According to PBEsol + spin-orbit coupling, Al6AuSr (P4/mmm, No. 123) has a resistivity ρ at 300 K of 16.0 micro-ohm cm. According to PBEsol, Co2GdB2 (I4/mmm, No. 139) has a resistivity ρ at 300 K of 13.0 micro-ohm cm. According to PBEsol + spin-orbit coupling, SnNb2 (I4/mmm, No. 139) has a resistivity ρ at 300 K of 23.0 micro-ohm cm. According to PBEsol + spin-orbit coupling, Pt5La (P6/mmm, No. 191) has a resistivity ρ at 300 K of 31.0 micro-ohm cm. At the r2SCAN level, Al6CuBa (P4/mmm, No. 123) shows a resistivity ρ at 300 K of 18.0 micro-ohm cm. According to PBEsol + spin-orbit coupling, Ti3W (Cmcm) has a resistivity ρ at 300 K of 120.0 micro-ohm cm. According to r2SCAN, GeP3 (R-3m, No. 166) has a resistivity ρ at 300 K of 21.0 micro-ohm cm. According to r2SCAN, Ru2MgSc3 (P4/mmm, No. 123) has a resistivity ρ at 300 K of 12.0 micro-ohm cm. At the r2SCAN level, RhTa8 (I4/mmm, No. 139) shows a resistivity ρ at 300 K of 24.0 micro-ohm cm. At the PBEsol level, Ga2Pd2Ca3 (Pbcm, No. 57) shows a resistivity ρ at 300 K of 62.0 micro-ohm cm. At the r2SCAN level, SnBa (Cmcm, No. 63) shows a resistivity ρ at 300 K of 68.0 micro-ohm cm. At the r2SCAN level, Cu3Mg2Si (P6_3/mmc, No. 194) shows a resistivity ρ at 300 K of 7.1 micro-ohm cm. At the r2SCAN level, Ga6Zr10N (P-31m, No. 162) shows a resistivity ρ at 300 K of 170.0 micro-ohm cm. At the PBEsol level, AlIn2Sc3 (P4/mmm, No. 123) shows a resistivity ρ at 300 K of 29.0 micro-ohm cm. According to r2SCAN, CaZn5 (P6/mmm) has a resistivity ρ at 300 K of 12.0 micro-ohm cm. At the PBEsol + spin-orbit coupling level, InSb2Te4 (R-3m, No. 166) shows a resistivity ρ at 300 K of 72.0 micro-ohm cm. At the r2SCAN level, Ta5Si (Cmmm, No. 65) shows a resistivity ρ at 300 K of 35.0 micro-ohm cm. According to r2SCAN, AlY3N (Pm-3m, No. 221) has a resistivity ρ at 300 K of 25.0 micro-ohm cm. At the r2SCAN level, In6PdBa (P4/mmm, No. 123) shows a resistivity ρ at 300 K of 17.0 micro-ohm cm. At the r2SCAN level, LaNiP (P63/mmc) shows a resistivity ρ at 300 K of 68.0 micro-ohm cm. According to r2SCAN, HgLi3 (Fm-3m, No. 225) has a resistivity ρ at 300 K of 21.0 micro-ohm cm. According to r2SCAN, Mo4Ti (R-3m, No. 166) has a resistivity ρ at 300 K of 7.6 micro-ohm cm. At the r2SCAN level, LaNi2P2 (I4/mmm) shows a resistivity ρ at 300 K of 41.0 micro-ohm cm. Measurements on it find a resistivity of 152 μΩ cm (polycrystal, 300 K, four-probe ac). According to r2SCAN, Sn2La (Cmmm, No. 65) has a resistivity ρ at 300 K of 38.0 micro-ohm cm. According to PBEsol, Cr4GaZnS8 (F-43m, No. 216) has a resistivity ρ at 300 K of 68.0 micro-ohm cm. At the PBEsol level, Ti4GeSi7 (P-1) shows a resistivity ρ at 300 K of 19.0 micro-ohm cm. According to PBEsol + spin-orbit coupling, InPtLa (P-62m, No. 189) has a resistivity ρ at 300 K of 66.0 micro-ohm cm. According to PBEsol + spin-orbit coupling, SnAuNb2 (I4/mmm, No. 139) has a resistivity ρ at 300 K of 14.0 micro-ohm cm. At the r2SCAN level, Al4Zr3C6 (R-3m, No. 166) shows a resistivity ρ at 300 K of 36.0 micro-ohm cm. According to r2SCAN, Zr6C3O2 (C2/m, No. 12) has a resistivity ρ at 300 K of 30.0 micro-ohm cm. At the PBEsol + spin-orbit coupling level, Zr6RuTe2 (P-62m) shows a resistivity ρ at 300 K of 56.0 micro-ohm cm. According to PBEsol, NpP (Fm-3m, No. 225) has a resistivity ρ at 300 K of 24.0 micro-ohm cm.